Computed values

Formula & Symmetry & Case & Method & Remark & Result & expt. \\
\hline
hafnium zirconium nitride (Hf$_{2}$Zr$_{3}$N$_{5}$) & R-3m, #166 & - & PET-MAD-S 1.6 (machine-learned potential) & - & formation energy -1.96 eV per atom & - \\
aluminum antimonide & F-43m, #216 & Pb$_{\mathrm{Al}}$ defect, Pb doping level: 12.5% & GGA-PBEsol & - & unit-cell parameter a 6.251 Å; avg. dopant–NN distance (4 neighbors) 2.906 Å; change in cell volume per atom 4.069 % & - \\
TiVWMoS8 & Pmm2 & - & PBE+D3(BJ) & - & volumetric mass density 5.085 g/cm3; nearest-neighbor distance averaged over all atoms 2.377 Å; unit-cell parameter a 3.170 Å; cell parameter along the b axis 11.80 Å; lattice parameter c 5.544 Å; mean bond length at the V site for 6-fold coordination 2.352 Å & - \\
Fe$_{3}$Ni$_{2}$Au$_{3}$ intermetallic & P2/m, #10 & - & DFT-LDA & - & mean bond length at the Ni site for 12-fold coordination 2.640 Å; mean bond length at the Au site for 12-fold coordination 2.662 Å & - \\
Gd3InN & Pm-3m & - & PET-OMat-S (machine-learned potential) & - & atomic volume 23.4 A^3/atom & volume 23.00 Å³/atom (diffraction) \\
cobalt platinum nickel silicide (CoPtNi$_{2}$Si$_{4}$) & Pm, #6 & - & r2SCAN+rVV10 & - & density of electronic states g(E) within roughly 0.4 eV on either side of the Fermi level 0.271 states/eV per atom & - \\
strontium hafnium titanium oxide (Sr$_{2}$HfTiO$_{6}$) & I4/m, #87 & F$_{\mathrm{O}}$ defect (6-fold site), 1 out of 18 & GGA-PBE & doubtful & net spin magnetic moment per cell 0.129 μB; maximum atom-resolved spin moment 0.065 μB & - \\
Al$_{3}$Ga$_{4}$InSb$_{4}$As$_{4}$ & Pm, #6 & - & GGA-PBEsol & - & excess enthalpy over a mechanical mixture of Pm InGa$_{4}$Al$_{3}$As$_{8}$ and Pm InGa$_{4}$Al$_{3}$Sb$_{8}$ 29.41 meV per atom & - \\
Sr4Fe2NiPtO12 & I4/mmm & - & GGA-PBE & doubtful: the cell and its end members may not have kept one structure & excess enthalpy over a mechanical mixture of P4/mmm Sr$_{2}$FeNiO$_{6}$ and P4/mmm Sr$_{2}$FePtO$_{6}$ -19.93 meV per atom & - \\
TaWN2 & Pmm2 & - & GGA-PBE & - & density of electronic states g(E) within roughly 0.4 eV on either side of the Fermi level 0.398 states/eV per atom & - \\
iron & I4/mmm, #139 & at a (001) biaxial strain of +3% & r2SCAN meta-GGA & - & density of electronic states g(E) within roughly 0.4 eV on either side of the Fermi level 0.716 states/eV per atom; spin polarization around the Fermi energy -63.35 %; maximum atom-resolved spin moment 2.722 μB & unstrained Fe (γ, Fm-3m): ordered moment 0.7 μB (for Fe, neutron diffraction) \\
Ag$_{2}$NiSn intermetallic & P4/nmm, #129 & - & DFT-LDA & - & density of electronic states g(E) within roughly 0.2 eV on either side of the Fermi level 0.456 states/eV per atom & - \\
M'-yttrium tantalate(010) surface & P2/c, #13 & d$_{slab}$ = 16.3 Å & GGA-PBEsol & - & electron affinity (EA) 3.57 eV & - \\
niobium tungsten molybdenum sulfide (Nb$_{2}$WMoS$_{8}$) & Pmm2, #25 & - & GFN1-xTB (tight binding) & doubtful: it relaxed to a cell whose proportions differ from the given one's by over 8% & density of electronic states g(E) within roughly 0.4 eV on either side of the Fermi level 0.510 states/eV per atom & - \\
CoPdNi & P3m1 & (11-20) surface, 5.2 Å film & r2SCAN meta-GGA & - & magnetic moment 1.02 μ_B/atom & - \\
CoAg2Sn2 & P-6m2 & (11-20) surface, 8.8 Å film & r2SCAN+rVV10 & - & workfunction 4.53 eV & - \\
wurtzite gallium nitride(10-10) surface & - & d$_{slab}$ = 13.8 Å & GGA-PBE & doubtful: it includes the strain energy of another functional's geometry & surface energy σ 1.64 J/m2 & - \\
YScTa2O8 & P2 & neutral O interstitial, 24-atom cell & HSE06+D3(BJ) & - & theoretical largest spacing between adjacent energy levels near the Fermi level 5.495 eV; theoretical energy of the lowest unoccupied state relative to the highest occupied state 5.495 eV & - \\
scandium chloride & R-3, #148 & - & r2SCAN+D3(BJ) & - & theoretical energy gap 4.12 eV & - \\
ZrHf$_{2}$S$_{5}$Se & P3m1, #156 & Cl$_{\mathrm{Se}}$ defect, 1 out of 4 & PET-OMat-S+D3(BJ) (machine-learned potential) & - & substitutional energy -0.98 eV & - \\
Ga$_{3}$PAs$_{2}$ & P3m1, #156 & P$_{\mathrm{Ga}}^{0}$ defect (site 2 of 6), 36-atom host supercell, chemical potentials taken from the elemental phases & WC & doubtful: it includes the strain energy of another functional's geometry & ΔE$_{f}$ 2.55 eV & - \\
Ni$_{2}$GeSi(010) surface & Pmc2$_{1}$, #26 & d$_{slab}$ = 5.8 Å & GGA-PBE & - & workfunction 4.34 eV & - \\
1T-hafnium disulfide & - & atomically thin sheet, number of layers: 4 & HSE06 hybrid DFT & - & electron affinity (EA) 5.00 eV & - \\
MgAl2 & P-3m1 & neutral Mg interstitial, 24-atom cell, Al-rich & DFT-LDA & doubtful: it includes the strain energy of another functional's geometry & ΔE$_{f}$ 2.83 eV & - \\
rhombohedral bismuth(11-20) surface & R-3m, #166 & d$_{slab}$ = 9.2 Å & DFT-LDA & doubtful & density of electronic states g(E) within roughly 0.2 eV on either side of the Fermi level 0.261 states/eV per atom & - \\
MgS & P42/mnm & - & DFT-LDA & - & electron band mass 0.26 m_0 & - \\
SnGeTe$_{3}$Se & - & atomically thin sheet & GGA-PBE & - & density of electronic states g(E) within roughly 0.4 eV on either side of the Fermi level 0.620 states/eV per atom & - \\
B1 silver bromide & - & - & GGA-PBE & - & longitudinal wave velocity of the polycrystalline aggregate 2.836 km/s; S-wave velocity of the polycrystalline material 1.173 km/s; Debye temperature (elastic) 135.4 K & longitudinal speed of sound 3.06 km/s (low temperature, LA phonon velocity near zone centre), Debye temperature 144 K \\
calcium magnesium manganese oxide (CaMgMn$_{3}$O$_{8}$) & Cm, #8 & - & r2SCAN meta-GGA & - & magnetic moment 0.69 μ_B/atom & - \\
indium gallium arsenide (InGaAs$_{2}$) & - & film, in (100) orientation,, ~12 Å slab cut parallel to {11-20} of the hexagonal parent structure, with Sb occupying the outermost As sites & HSE06 hybrid DFT & - & theoretical smallest direct gap 1.659 eV & - \\
B2 RuAl & Pm-3m & (110) surface, 4.2 Å film & GGA-PBE & - & density of electronic states g(E) within roughly 0.2 eV on either side of the Fermi level 1.491 states/eV per atom & - \\
CoFe intermetallic & - & film, in (100) orientation,, approximately 8 Å thick, with Pt on the outermost Fe sites & GGA-PBE & - & density of electronic states g(E) within roughly 0.2 eV on either side of the Fermi level 1.040 states/eV per atom; maximum atom-resolved spin moment 2.790 μB & - \\